Calculations on Na3ScF6 [P21/c] with DFT-r2SCAN yield a calculated smallest direct gap of 7.964 eV.

With DFT-r2SCAN, we obtain for the (010) surface of ScBi2AlO6 [P21/c] (8.4 Å film) a calculated smallest direct gap of 2.800 eV.

Calculations on a (0 0 1) slab of BaTeO4 [No. 14] (thickness t = 6.8 Å) with PBEsol+D3(BJ) yield a calculated smallest direct gap of 2.453 eV.

Calculations on Cu2TeBr6 [R-3] with HISS yield a calculated smallest direct gap of 2.950 eV and a hole mass (harmonic mean over directions) of 1.680 m_e.

Calculations on a (1 0 0) slab of platinum tin selenide PtSnSe [No. 29] (thickness t = 6.3 Å) with DFT-r2SCAN yield a calculated smallest direct gap of 0.439 eV.

In the lab, AgSbS2 (miargyrite, monoclinic, Cc) shows a band gap of 1.72 eV (powder, diffuse reflectance spectroscopy). With DFT-r2SCAN, we obtain for AgSbS2 [No. 13] a calculated smallest direct gap of 0.908 eV.

With DFT-HSE06, we obtain for a (0 1 0) slab of cesium mercury indium selenide CsHg2InSe4 [No. 23] (thickness t = 12.6 Å) a calculated smallest direct gap of 2.721 eV.

With TM, we obtain for the (11-20) surface of Mg2Cd3Se3Te2 [R3m] (6.6 Å film) a calculated smallest direct gap of 1.923 eV.

Experiment gives bulk LaBr3 (P63/m) a band gap of 5.9 eV. Calculations on the (0001) surface of hexagonal LaBr3 [P63/m] (6.7 Å film) with r2SCAN+D4 yield a calculated smallest direct gap of 3.213 eV.

With HISS, we obtain for the (110) surface of In2PSb [I-42d] (4.4 Å film) a calculated smallest direct gap of 2.486 eV.

With DFT-HSE06, we obtain for a (0 0 1) slab of gold indium telluride AuInTe2 [No. 121] (thickness t = 13.8 Å) a calculated smallest direct gap of 2.174 eV.

With DFT-HSE06, we obtain for a (11-20) slab of lanthanum aluminum tungsten oxide LaAlWO6 [No. 149] (thickness t = 7.6 Å) a calculated smallest direct gap of 4.365 eV.

Calculations on a (1 0 1) slab of magnesium zirconium nitride MgZrN2 [No. 141] (thickness t = 16.0 Å) with HISS yield a calculated smallest direct gap of 2.597 eV.

Calculations on a (1 0 0) slab of CsMgBi intermetallic [No. 129] (thickness t = 7.5 Å) with BLYP+D3(BJ) yield a calculated smallest direct gap of 0.586 eV.

Calculations on the (001) surface of KAuI4 [P21/c] (20.3 Å film) with DFT-HSE06 yield a calculated smallest direct gap of 1.273 eV.

In experiments on bulk HgS (α (cinnabar, hexagonal), P3121), the band gap is 2.0 eV. Calculations on a (1 0 0) slab of mercury sulfide HgS [No. 136] (thickness t = 14.3 Å) with DFT-PBEsol yield a calculated smallest direct gap of 0.197 eV.

With DFT-r2SCAN, we obtain for a (0 0 1) slab of copper zirconium sulfide Cu4ZrS4 [No. 121] (thickness t = 21.4 Å) a calculated smallest direct gap of 1.673 eV.

Calculations on a (1 0 0) slab of Cd5S4Se [No. 82] (thickness t = 9.3 Å) with DFT-HSE06 yield a calculated smallest direct gap of 1.998 eV.

Calculations on RhAsTe [No. 29] with DFT-PBEsol yield a calculated smallest direct gap of 0.846 eV.

With DFT-r2SCAN, we obtain for a (0 1 0) slab of lanthanum scandium nickel sulfide LaScNiS3 [No. 11] (thickness t = 5.6 Å) (remark: doubtful: the gap is so narrow that the bands may be crossed or inverted) a calculated smallest direct gap of 0.121 eV.

Calculations on the (010) surface of AgCuGeSe3 [Cc] (6.0 Å film) with HISS yield a calculated smallest direct gap of 0.903 eV.

With r2SCAN+rVV10, we obtain for MgSO4 [I41/amd] a calculated smallest direct gap of 6.777 eV.

With DFT-HSE06, we obtain for a (1 1 0) slab of lithium yttrium sulfide LiYS2 [No. 141] (thickness t = 9.5 Å) a calculated smallest direct gap of 2.668 eV.

As measured, MgMoO4 (C2/m) has an optical gap of 4.97 eV (the energy at which the edge's Urbach tails converge, from 100 to 500 K, by optical absorption, on a single crystal). Calculations on wolframite-type MgMoO4 with TM yield a calculated smallest direct gap of 2.805 eV.